Calculated properties

Within DFT (PBE), an isolated sheet of BiSc₂SbTe₆ (remark: doubtful) is found to have an EA of 4.30 eV.
Within HSE06@PBE, the (100) face of α-arsenic tritelluride (20.9 Å thick film) is found to have an EA of 4.18 eV.
Within MS2, an isolated sheet of VReSe₂S₂ (remark: doubtful) is found to have an EA of 4.40 eV.
Within r²SCAN+D3(BJ), an isolated sheet of InGa₅Te₆ in Cm, monoclinic (1 monolayer) is found to have an EA of 3.48 eV.
The (110) face of rock salt magnesium sulphide in Fm3̄m, cubic (11.0 Å thick film) was studied in r²SCAN+D3(BJ), where its EA equals 2.96 eV.
Within PBE0@PBE, the (010) surface of InGaN2 in Cm (5.0 Å film) is found to have an EA of 4.19 eV.
The (112̄0) face of rubidium hexafluoroarsenate in R3̄, rhombohedral (3.8 Å thick film) was studied in PBEsol+D3(BJ), where its EA equals 3.33 eV.
The (001) surface of diamond cubic Si in Fd-3m (21.7 Å film, hydrogen-capped) was studied in rSCAN, where its EA equals 4.00 eV.
Within HSE06@PBE, the (110) face of chalcopyrite lithium indium telluride in I4̄2d, tetragonal (11.5 Å thick film) is found to have an EA of 3.73 eV.
Within SCAN, the (110) face of hawleyite (cadmium sulphide) (6.3 Å thick film) is found to have an EA of 4.09 eV. When CdS (P63mc) is measured, the electron affinity is 4.5 eV (n-type).
Within HSE06@PBE, a sheet of W2S3Se in Pm (1 layer) is found to have an EA of 3.31 eV.
Within HSE06@PBE, a sheet of Sn2GeZnO4 in Pm (1 layer) (remark: doubtful) is found to have an EA of 2.27 eV.
Within DFT (PBEsol), the (100) surface of ZrO2 in P42/nmc (9.0 Å film) is found to have an EA of 2.11 eV. In the lab, ZrO2 (phase not stated) shows an electron affinity of 2.5 eV.
The (100) surface of θ-Al2O3 in C2/m (11.6 Å film) was studied in DFT (r2SCAN), where its EA equals 1.94 eV. In the lab, Al2O3 (phase not stated) shows an electron affinity of 1.92 eV.
An isolated sheet of brucite MgH₂O₂ in P3̄m1, trigonal (3-layer slab) was studied in PBE0@PBE, where its EA equals 0.52 eV.
Within DFT (PBE), the (110) face of gallium(III) phosphide (9.7 Å thick film) is found to have an EA of 4.28 eV. Experimentally, the (110) surface of GaP (F-43m) has an electron affinity of 3.74 eV ((110) face, photoemission ionisation energy less the band gap).